Within HSE06, tetragonal B₂CS (I-42d) is found to have a calculated least direct gap of 2.22 eV. Within HSE06, rhombohedral RbLuSe₂ (R-3m) is found to have a calculated least direct gap of 3.61 eV. rhombohedral Dy₂SbSe (R-3m) was studied in r2SCAN+rVV10, where its volume equals 26.2 Å³ per atom. triclinic Zn₁₆RuSi₁₅O₄₈ (P1) was studied in r2SCAN, where its density equals 4.39 g/cm³. Within r2SCAN, orthorhombic Cu₃Se₂S (Cmcm) is found to have a density of 5.69 g/cm³, an energy above competing phases of -6 meV/atom, a cohesive energy of 3.52 eV/atom and a states at Fermi level of 0.32 per eV per atom. Within the study of doping limits (r2SCAN+rVV10, against HSE06's band edges), trigonal Ge₃TeSe₂ (P3m1) is found to have a n-type doping limit below the conduction-band bottom of 0.59 eV and a p-type doping limit above the valence-band top of -0.50 eV. In the lab, ScCrO3 (Pnma) shows an ordered moment of 2.7 μB (for Cr, 1.5 K, neutron powder diffraction). Within r2SCAN+U, orthorhombic perovskite scandium chromite is found to have a largest atomic moment of 2.36 μB, a magnetisation of 0.00 T and a lead of parallel spins over the best other order of -14 meV per magnetic atom. Within DD-RSH-CAM with spin-orbit coupling, orthorhombic Mg₂ZrO₄ (Imma) is found to have a calculated excess of the least direct gap over the band gap by DD-RSH-CAM of 0.00 eV. the trigonal Sc₆In₂O (20-21) surface (P-3m1) was studied in r2SCAN (remark: on (20−21), next to Sc), where its barrier to splitting adsorbed N2 in r2SCAN equals 0.75 eV and its energy of N2's fragments side by side in r2SCAN equals -7.58 eV. Ag8RhV7F48 (R-3) was studied in r2SCANh (remark: the magnetic order is undecided), where its net magnetic moment equals 0.03 μB per atom. Within r2SCAN+rVV10, hexagonal Y₆CuAg₂ (P-62m) is found to have a formation energy of -0.12 eV per atom. Within r2SCAN, trigonal Ni₂₅Si₉ (P-3) is found to have a volume of 10.6 Å³ per atom. Fe replacing Ga (Fe_Ga) in tetragonal Zn₂GaPN₄ (I-4) was studied in the study of a defect (r2SCAN, along one configuration coordinate), where its width of the defect's emission band at half its height, at 300 K equals 0.48 eV and its defect's Huang-Rhys factor equals 5.2. orthorhombic RuSi₂ (Cmce) (temperature: 300) was studied in r2SCAN, where its lattice thermal conductivity in its best direction at 300 K by the Boltzmann equation in r2SCAN equals 21.38 W/(m K), its mean lattice thermal conductivity with one isotope of each element at 300 K by the Boltzmann equation in r2SCAN equals 21.02 W/(m K), its share of the heat-carrying phonons' scattering that is by four-phonon collisions at 300 K by the Boltzmann equation in r2SCAN equals 2.0 %, its free path beyond which half of the heat is carried at 300 K by the Boltzmann equation in r2SCAN equals 65.1 nm, its lattice thermal conductivity along a at 300 K by the Boltzmann equation in r2SCAN equals 21.38 W/(m K) and its lattice thermal conductivity along b at 300 K by the Boltzmann equation in r2SCAN equals 19.62 W/(m K). Within r2SCAN, monoclinic MoSi₃₁ (Cm) is found to have a formation energy of 0.10 eV per atom. tetragonal magnesium acetylide (P4₂/mnm) was studied in r2SCAN, where its share of the equilibrium shape on {001} equals 44.2 %.